| Formula | Symmetry | Case | Functional | Remark | Result | experiment |
|---|---|---|---|---|---|---|
| RbLiTeBr6 | P312 | on the lattice of RbLiTeCl6 | hybrid DFT (HSE06) | - | calculated minimum direct energy gap 3.230 eV | - |
| tetragonal NiCuIn$_4$ | P4/mmm | lattice parameters set to NiAgIn$_4$ values | DFT (r2SCAN) | - | density of electronic states g(E) within roughly 0.2 eV on either side of the Fermi level 0.386 states/eV per atom | - |
| tetragonal CaCdYZn | P4mm | - | DFT (r2SCAN) | - | formation energy from the elements -0.36 eV per atom | - |
| hexagonal KSrCO$_3$F | P$\bar{6}$m2 | -3% biaxial strain parallel to (0001) | GW (G0W0 from PBE) | - | calculated minimum direct energy gap 6.813 eV | unstrained KSrCO3F (P-6m2): optical gap 6.36 eV (single crystal, UV transmission cut-off wavelength) |
| cubic TaMnIrAl | F$\bar{4}$3m | - | MACE-MPA-0 (machine-learned potential) | - | polycrystalline longitudinal sound velocity 5.161 km/s; transverse wave speed c$_T$ in a polycrystalline solid 2.591 km/s; Debye temperature (elastic) 356.9 K | - |
| trigonal Ta$_2$ZrSi$_2$C$_5$ | P3m1 | - | OFR2 | - | average volume per atom 13.0 Å^3/atom | - |
| bismuthinite (Bi$_2$S$_3$) | - | +0.75% biaxial strain parallel to (100) | r2SCAN+D3(BJ) | without LO-TO splitting | maximum zone-center phonon frequency (no LO-TO splitting) 306 cm⁻¹ | - |
| cubic MgNbZn$_2$ | Fm$\bar{3}$m | - | TPSS | - | average volume per atom 16.0 Å^3/atom | - |